Task: estimate the rVV10 result for LuBrI2 (P2_1/m, no. 11) (remark: without LO-TO splitting).
Answer: maximum zone-center phonon frequency (no LO-TO splitting) 156 cm^-1

Task: estimate the r2SCAN+D3(BJ) result for Ta3NbSe8 (R-3m) (remark: without LO-TO splitting).
Answer: maximum zone-center phonon frequency (no LO-TO splitting) 286 cm^-1

Task: estimate the DFT (PBEsol) result for TiTaCr4 (F-43m, no. 216) (+2% biaxial strain parallel to (110)) (remark: without LO-TO splitting).
Answer: maximum zone-center phonon frequency (no LO-TO splitting) 412 cm^-1

Q: What does DFT (PBEsol) give for Al2NP (P3m1, no. 156) (P = 3 GPa) (remark: without LO-TO splitting)?
A: The maximum zone-center phonon frequency (no LO-TO splitting) is 738 cm^-1.

Q: What does DFT (r2SCAN) give for Ta4W (R-3m, no. 166) (remark: without LO-TO splitting)?
A: The maximum zone-center phonon frequency (no LO-TO splitting) is 174 cm^-1.

Q: What does vdW-DF2 give for In2SnF4 (I4/mmm, no. 139) (remark: without LO-TO splitting)?
A: The maximum zone-center phonon frequency (no LO-TO splitting) is 305 cm^-1.

Task: estimate the vdW-DF3-opt1 result for MgC2 (P4_2/mnm, no. 136) (remark: without LO-TO splitting).
Answer: maximum zone-center phonon frequency (no LO-TO splitting) 1946 cm^-1

Task: estimate the Stillinger-Weber (force field) result for ZnTe (P6_3mc, no. 186) (P = 1 GPa) (remark: without LO-TO splitting).
Answer: maximum zone-center phonon frequency (no LO-TO splitting) 284 cm^-1
In experiments on ZnTe (zinc blende, F-43m) at ambient pressure, the highest zone-centre phonon is 177 cm⁻¹ (single crystal, 300 K, off-resonance Raman).

Task: estimate the DFT (PBEsol) result for Nb2Pt (P4/nmm, no. 129) (remark: without LO-TO splitting).
Answer: maximum zone-center phonon frequency (no LO-TO splitting) 248 cm^-1

Task: estimate the r2SCAN+D3(BJ) result for InSe (C2/m, no. 12) (-1.5% biaxial strain parallel to (100)) (remark: doubtful: it relaxed to a cell whose proportions differ from the given one's by over 8%; without LO-TO splitting).
Answer: maximum zone-center phonon frequency (no LO-TO splitting) 222 cm^-1
Experimentally, unstrained InSe (gamma (layered), R3m) has a highest zone-centre phonon of 227 cm⁻¹ (Raman).

Q: What does hybrid DFT (HSE06) give for ZrCoNiZn (F-43m, no. 216) (+1% [111] uniaxial strain, lateral dimensions fixed) (remark: without LO-TO splitting)?
A: The maximum zone-center phonon frequency (no LO-TO splitting) is 230 cm^-1.

Task: estimate the PET-MAD-S 1.6 (machine-learned potential) result for AlBAs2 (P-4m2, no. 115) (-0.75% biaxial strain parallel to (001)) (remark: without LO-TO splitting).
Answer: maximum zone-center phonon frequency (no LO-TO splitting) 648 cm^-1

Task: estimate the HISS result for IrCo7 (Fm-3m) (remark: without LO-TO splitting).
Answer: maximum zone-center phonon frequency (no LO-TO splitting) 307 cm^-1

Q: What does DFT (PBEsol) give for Ti2AgGa (Fm-3m) (remark: without LO-TO splitting)?
A: The maximum zone-center phonon frequency (no LO-TO splitting) is 232 cm^-1.

Q: What does DFT (r2SCAN) give for ordered Ga0.2Al0.8As (I-4, no. 82) (remark: without LO-TO splitting)?
A: The maximum zone-center phonon frequency (no LO-TO splitting) is 358 cm^-1.

Task: estimate the DFT (PBEsol) result for Mg6ZnO7 (R-3m) (remark: without LO-TO splitting).
Answer: maximum zone-center phonon frequency (no LO-TO splitting) 682 cm^-1

Q: What does DFT (r2SCAN) give for HfAu2Cu (P4/mmm, no. 123) (remark: without LO-TO splitting)?
A: The maximum zone-center phonon frequency (no LO-TO splitting) is 160 cm^-1.

Q: What does hybrid DFT (HSE06) give for V4GaSnC2 (P-6m2) (on the lattice of V4GaGeC2) (remark: without LO-TO splitting)?
A: The maximum zone-center phonon frequency (no LO-TO splitting) is 732 cm^-1.

Q: What does DFT (r2SCAN) give for RbCd4P2Bi (R-3m, no. 166) (remark: without LO-TO splitting)?
A: The maximum zone-center phonon frequency (no LO-TO splitting) is 263 cm^-1.

Task: estimate the PET-OMat-S (machine-learned potential) result for InAl3P3As (P3m1, no. 156) (lattice parameters set to InAl3P3Sb values) (remark: without LO-TO splitting).
Answer: maximum zone-center phonon frequency (no LO-TO splitting) 411 cm^-1

Q: What does PET-OMAD-S (machine-learned potential) give for Y2Pt3PdGa2 (P3m1, no. 156) (remark: without LO-TO splitting)?
A: The maximum zone-center phonon frequency (no LO-TO splitting) is 187 cm^-1.

Q: What does PET-OMat-S (machine-learned potential) give for Mg3TiPd4 (P4/mmm, no. 123) (remark: without LO-TO splitting)?
A: The maximum zone-center phonon frequency (no LO-TO splitting) is 278 cm^-1.

Task: estimate the DFT (PBEsol) result for Ta8MnMo (P-1, no. 2) (remark: without LO-TO splitting).
Answer: maximum zone-center phonon frequency (no LO-TO splitting) 232 cm^-1

Q: What does DFT (PBEsol) give for B4AlSb3As2 (Imm2, no. 44) (remark: without LO-TO splitting)?
A: The maximum zone-center phonon frequency (no LO-TO splitting) is 629 cm^-1.

Q: What does PET-OMAD-S (machine-learned potential) give for InGa2Sb3 (Imm2, no. 44) (remark: without LO-TO splitting)?
A: The maximum zone-center phonon frequency (no LO-TO splitting) is 209 cm^-1.

Task: estimate the DFT (PBEsol) result for ScIn2N3 (Immm, no. 71) (remark: without LO-TO splitting).
Answer: maximum zone-center phonon frequency (no LO-TO splitting) 519 cm^-1

Q: What does DFT (r2SCAN) give for Al4SiC4 (P63mc) (-0.75% biaxial strain in the (0001) plane) (remark: without LO-TO splitting)?
A: The maximum zone-center phonon frequency (no LO-TO splitting) is 912 cm^-1.

Q: What does DFT (LDA) give for FeS (P4/nmm) (+2% uniaxial strain along [100], other dimensions held) (remark: without LO-TO splitting)?
A: The maximum zone-center phonon frequency (no LO-TO splitting) is 430 cm^-1.

Task: estimate the DFT (r2SCAN) result for L12 TiAl3 (Pm-3m) (+0.5% uniaxial strain along [110]) (remark: without LO-TO splitting).
Answer: maximum zone-center phonon frequency (no LO-TO splitting) 359 cm^-1

Task: estimate the MACE-MPA-0 (machine-learned potential) result for AgInTe2O8 (C2/m, no. 12) (remark: without LO-TO splitting).
Answer: maximum zone-center phonon frequency (no LO-TO splitting) 760 cm^-1

Task: estimate the MACE-MPA-0 (machine-learned potential) result for LuCuO2 (R-3m) (+2% biaxial strain in the (10-10) plane, other dimensions held) (remark: without LO-TO splitting).
Answer: maximum zone-center phonon frequency (no LO-TO splitting) 580 cm^-1

Task: estimate the DFT (PBEsol) result for CsBeP (P4/nmm, no. 129) (remark: without LO-TO splitting).
Answer: maximum zone-center phonon frequency (no LO-TO splitting) 549 cm^-1